Calculated properties

Mg4GeSiO8 [P3m1]; PBEsol; frequency of the lowest Γ-point optical mode (negative values denote imaginary frequencies): 133.2 cm^-1; direction-averaged optical dielectric constant: 3.007; n∞ (orientational average): 1.734; Δn (ne − no): 0.047
cubic aluminum fluoride; LDA; volume: 11.4 Å3/atom; vs measured: AlF3 (R-3c): volume = 10.90 Å³/atom (diffraction)
Li3SbNi2O6 [#15]; PBEsol; largest atomic spin magnetic moment: 1.552 Bohr magnetons; vs measured: Li3SbNi2O6 (C2/m): ordered moment = 1.62 μB (for Ni, at a low temperature, by neutron diffraction, on a powder)
NaAgSe [P4/nmm], -0.75% biaxial strain in the (001) plane; MACE-MPA-0 (machine-learned potential); volume: 22.1 Å3/atom
NiTeSe [#156]; r2SCAN; D(E) averaged from about 0.2 eV below to about 0.2 eV above EF: 0.436 states/eV per atom; ⟨vF⟩: 5.563 10⁵ m/s
MgZn2O3 [#44], +1.2% uniaxial strain parallel to [001]; PBEsol (remark: without LO-TO splitting); highest phonon wavenumber at q = 0 (without LO–TO splitting): 535 cm^-1
W4S7Se [#156], P = 1 GPa; HSE06@PBE; calculated bandgap: 1.13 eV
zincblende SiGe, P = 2 GPa; PBEsol; calculated bandgap: 0.44 eV; vs measured: Si0.5Ge0.5 (alloy, amorphous): optical gap = 1.45 eV (film, hydrogenated a-Si,Ge:H, about 50 at.% Ge, glow discharge, Tauc plot)